Calculated properties

Task: estimate the r2SCAN result for orthorhombic Be1 Ni1 Si1 (Pnma, No. 62).
Answer: volume 10.1 Å³ per atom

Q: What does r2SCAN give for tetragonal Ga1 In1 Mg5 (P4/mmm, No. 123)?
A: The volume is 22.0 Å³ per atom.

Q: What does PBEsol give for orthorhombic C1 Cr3 Ge1 (Cmcm, No. 63)?
A: The volume is 10.9 Å³ per atom.

Q: What does r2SCAN give for orthorhombic Na2 Sb2 Sr1 Zn1 (Pmc2_1, No. 26)?
A: The volume is 28.0 Å³ per atom.

Task: estimate the r2SCAN+rVV10 result for hexagonal Mn1 Te2 Zr6 (P-62m, No. 189).
Answer: volume 21.4 Å³ per atom

Q: What does r2SCAN+rVV10 give for tetragonal Ag1 In4 Na1 Pb1 (P4/mmm, No. 123)?
A: The volume is 25.1 Å³ per atom.

Task: estimate the r2SCAN result for hexagonal Au11 K3 Pd4 (P6/mmm, No. 191).
Answer: volume 20.6 Å³ per atom

Q: What does r2SCAN+rVV10 give for PdPtSeBr2 (Imm2)?
A: The volume is 24.3 Å³ per atom.

Q: What does r2SCAN+U give for FeVO4-IV?
A: The volume is 9.9 Å³ per atom.
When FeVO4 (Cmcm) is measured, the volume is 11.86 Å³/atom (diffraction).

Q: What does PBEsol give for orthorhombic Al2 Cu1 Mg1 (Cmcm, No. 63)?
A: The volume is 16.2 Å³ per atom.
When Al2 Cu1 Mg1 (Cmcm) is measured, the volume is 16.55 Å³/atom (diffraction).

Task: estimate the vdW-DF3-opt2 result for 1T-TiS2.
Answer: volume 18.6 Å³ per atom
In the lab, it shows a volume of 19.14 Å³/atom (diffraction).

Q: What does r2SCAN give for tetragonal N2 Sr1 Ti1 (P4/nmm, No. 129)?
A: The volume is 14.5 Å³ per atom.

Q: What does r2SCAN give for monoclinic Bi1 F5 Tl2 (C2, No. 5)?
A: The volume is 19.1 Å³ per atom.

Task: estimate the r2SCAN+rVV10 result for tetragonal Al1 F4 Li1 (I-4, No. 82).
Answer: volume 21.1 Å³ per atom

Q: What does r2SCAN+rVV10 give for tetragonal H4 Li4 Pt1 (I4/m, No. 87)?
A: The volume is 9.1 Å³ per atom.

Q: What does r2SCAN give for CaMo2Al4H (I4/mmm)?
A: The volume is 15.3 Å³ per atom.